DFT results

HfNiRbF₇ (space group Cmcm, #63) was studied in DFT (r2SCAN), where its maximum local spin moment equals 1.790 μB. Within hybrid DFT (HSE06), KLaCr2O6 (space group P4/mmm) is found to have a maximum local spin moment of 1.773 μB. Within DFT-PBE, NbBa₂CeO₆ (space group P4/mmm, #123) is found to have a maximum local spin moment of 0.293 μB. Within PBE+U, Zn3CrAlO6 (space group R3m) is found to have a maximum local spin moment of 3.020 μB. CdFe₄Li₃O₈ (space group C2/m, #12) was studied in PBE+U, where its maximum local spin moment equals 4.280 μB. Experiment gives Cr2Se3 (R-3) an ordered moment of 2.6 μB (for Cr, 6.5 K, quoted from the magnetic structure study of Adachi et al.). Cr2Se3 (space group R-3) was studied in hybrid DFT (HSE06), where its maximum local spin moment equals 2.779 μB. Within DFT (LDA), Mn₂AsCl (space group P4mm, #99) ((001) in-plane biaxial strain of +1.2%) is found to have a maximum local spin moment of 3.306 μB. LiPtVO4 (space group Imma) was studied in PBE+U, where its maximum local spin moment equals 1.890 μB.